Computed values

crystal & symmetry & case & functional & result & observed \\
\hline
tetragonal ScTi2PtN & I4/mcm, no. 140 & - & r2SCAN+rVV10 & ρ 8.11 g cm⁻³; energy above the lowest-energy combination of other phases -35 meV atom⁻¹; atomisation energy per atom 6.46 eV atom⁻¹; DOS(EF) 0.29 per eV per atom & - \\
rhombohedral SrSn2As2 & R-3m, no. 166 & temperature: 600, doping: 20 & r2SCAN with spin-orbit coupling & conductivity effective mass at an electron concentration of 10²⁰ cm⁻³ and 600 K 0.30 m_0; power factor S²σ at optimal electron doping at 600 K for a relaxation time of 10 fs 55.3 μW/(cm K²); (S²σ)_max for electron doping along the highest-PF axis (CRTA, τ = 10 fs, T = 600 K) 72.5 μW/(cm K²); conductivity effective mass at a hole concentration of 10²⁰ cm⁻³ and 600 K 0.35 m_0; peak thermoelectric power factor (PF) for holes at 600 K with a constant relaxation time of 10 fs 14.4 μW/(cm K²); (S²σ)_max for hole doping along the highest-PF axis (CRTA, τ = 10 fs, T = 600 K) 17.4 μW/(cm K²) & - \\
monoclinic Y5Pt2 & C2/c, no. 15 & - & r2SCAN & magnetic moment 0.00 μB/atom & - \\
trigonal ThZr(CN2)N2 & P3m1, no. 156 & - & r2SCAN & volume 14.6 Å³/atom & - \\
hexagonal MoSi2N4 & P63/mmc, no. 194 & - & r2SCAN & volume 10.4 Å³/atom & - \\
MgRhH & P4/mmm & - & r2SCAN+rVV10 & formation energy from the elements -0.45 eV atom⁻¹ & - \\
tetragonal Ba3Nb2O7 & I4/mmm, no. 139 & - & PBEsol & magnetic moment 0.00 μB/atom & - \\
AgTaO3 & P-1 & - & r2SCAN & volume 14.3 Å³/atom & AgTaO3 (R3c): volume = 12.10 Å³/atom (diffraction) \\